Simulation summary

Calculations on NbMn$_{3}$Pd$_{12}$ (#123) with r2SCAN yield a density of 10.58 g/cm³, an energy above competing phases of 40 meV/atom, a cohesive energy of 4.45 eV/atom and a states at Fermi level of 0.66 per eV per atom.

Calculations on Ta$_{2}$Nb$_{3}$ (#69) with r2SCAN yield a shear modulus of 37 GPa and a Young's modulus of 104 GPa.

With HSE06, we obtain for KTb$_{2}$CuS$_{4}$ (#63) (remark: 4f levels left out) a calculated least direct gap of 2.05 eV and a calculated band gap with spin-orbit coupling of 1.88 eV.

Calculations on Pd$_{5}$InSe$_{2}$ (#139) with rev-vdW-DF2 yield a barrier to sliding of 8.03 meV/Å² and a barrier to sliding, at the harder gap if there are two of 8.03 meV/Å².

Calculations on the (201) surface of Sc$_{3}$ZrN$_{4}$ (#65) with RPBE (remark: on (201), next to N and Zr) yield a barrier to splitting gaseous H2 in RPBE of 0.719 eV, a transition-state energy for splitting H2 in RPBE of 0.72 eV and an energy of H2's fragments side by side in RPBE of 0.50 eV.

With r2SCAN+rVV10, we obtain for Ga2SnTe (I-42d) a density of 5.42 g/cm³, an energy above competing phases of 41 meV/atom and a cohesive energy of 3.15 eV/atom.

With HSE06+D3, we obtain for ZnIn$_{2}$SnSb$_{4}$ (#121) a volume of 31.7 Å³ per atom.

Calculations on NaSr$_{5}$Tl$_{6}$ (#71) with r2SCAN yield a net moment of 0.00 μB per atom.

With r2SCAN, we obtain for CaAl$_{2}$O$_{4}$ (#4) a shear modulus of 50 GPa and a Young's modulus of 126 GPa.

With r2SCAN, we obtain for Zn$_{2}$Sn$_{2}$AsP$_{3}$ (#5) a calculated band gap of 1.00 eV.

Calculations on the (111) surface of CrNi$_{6}$Cu (#123) with r2SCAN yield a surface energy of 2.40 J/m².

With r2SCAN+rVV10, against HSE06's band edges, we obtain for a H interstitial in Ag2CuPTe4 (I-4, #82) a defect's deepest level, from the nearer band edge of 0.20 eV, a defect's donor level, below the conduction-band bottom of 0.20 eV, a defect's acceptor level, above the valence-band top of 0.28 eV and a formation energy of interstitial H⁺ at the valence-band top of 1.36 eV.

Calculations on MgGa2SiN4 (I-42m) with r2SCAN yield a binding energy of a hydrogen-like donor of 51.9 meV, an orbital radius of a hydrogen-like donor of 15.3 Å and a static permittivity that screens a point charge of 9.0.

Calculations on the (010) surface of monoclinic Cu$_{2}$GeS$_{3}$ (#9) with r2SCAN (remark: on (010), C next to Ge, H to S) yield a barrier to splitting adsorbed CH4 in r2SCAN of 1.75 eV, a barrier to splitting gaseous CH4 in r2SCAN of 1.671 eV and a transition-state energy for splitting CH4 in r2SCAN of 1.67 eV.

Calculations on RbSbF$_{5}$ (#1) with r2SCAN+rVV10 yield a net moment of 0.00 μB per atom.

With r2SCAN+rVV10, we obtain for LiVP4O12·6H2O (C2/c) an energy of formation of -1.73 eV per atom.

Calculations on MgAl$_{2}$O$_{4}$ spinel with PBEsol's harmonic phonons, and in part a learned potential's expansion of a structure that it relaxed and DFT didn't yield a zero-point shift of the gap of -739 meV, a shift of the gap at 300 K from the static crystal's of -835 meV and a change of the gap with temperature near 300 K of -0.734 meV/K.

With r2SCAN, we obtain for the (201) surface of Nb$_{3}$B$_{2}$ (#127) (remark: on (201), O next to Nb, H to B and Nb) an energy of H2O's fragments side by side in r2SCAN of -2.70 eV.

With PBE0, we obtain for FeAl8Si7O28 (P1) a volume of 10.7 Å³ per atom.

Calculations on the (0001) surface of Ge$_{2}$Te$_{3}$ (#162) with r2SCAN+rVV10 yield a work function of 5.07 eV.

With HSE06, we obtain for BaCu2SnSe4 (Ama2) a volume of 26.9 Å³ per atom. When BaCu2SnSe4 (Ama2) is measured, the volume is 26.37 Å³/atom (298 K, diffraction).

With r2SCANh, we obtain for Y$_{7}$GaNb$_{8}$O$_{32}$ (#1) a volume of 12.1 Å³ per atom.

Calculations on Ag$_{8}$Ga$_{7}$AlSe$_{8}$S$_{8}$ (#1) with r2SCANh yield a calculated band gap of 1.94 eV.

With r2SCAN, we obtain for TiNbOs (#63) an energy of formation of -0.53 eV per atom.

Calculations on AgCd$_{2}$AlS$_{4}$ (#121) with r2SCAN+rVV10 yield an energy of formation of -0.85 eV per atom.

With r2SCAN, we obtain for a neutral O vacancy in Sc3BO6 (Cmc21) a change of the net moment by a vacancy of 0.00 μB.

With r2SCAN+rVV10, we obtain for β-HfMo$_{2}$O$_{8}$ (#15) an electrons' distance to the next band at their edge of 0.26 eV, a holes' least distance to the next band, among the states near their edge of 0.00 eV, a hole mass in the lightest direction of 2.23 mₑ, a hole mass in the heaviest direction of 7.53 mₑ, a distance from the holes' edge to the other spin's of 0.00 eV and a holes' distance to the next band at their edge of 0.08 eV.

With DD-r2SCANH with spin-orbit coupling, we obtain for Ba5OS4 (I4) a calculated band gap of 3.99 eV.

With DD-r2SCANH with spin-orbit coupling, we obtain for Cu2ZnSiS4 (Pmn21) a calculated band gap of 2.86 eV. In the lab, it shows a band gap of 2.97 eV (wurtz-stannite, 300 K, indirect).

With r2SCAN+rVV10, we obtain for Rb$_{2}$Na$_{16}$Ba (#160) a net moment of 0.00 μB per atom.

With r2SCAN, we obtain for the (221) surface of B20 RuGe (#198) (remark: may be polar) a surface energy of 1.90 J/m².

With r2SCAN, we obtain for Fe4AlGe (C2/m) a shear modulus of 71 GPa and a Young's modulus of 184 GPa.